Calculated properties

When PbV3 (Pm-3n) is measured, the volume is 15.04 Å³/atom (diffraction).
Q: What does AM05 give for A15 PbV<sub>3</sub>?
A: The volume per atom is 15 Å^3/atom.

Task: estimate the PBE+D3(BJ) result for CdI2-type hafnium diselenide.
Answer: volume per atom 24 Å^3/atom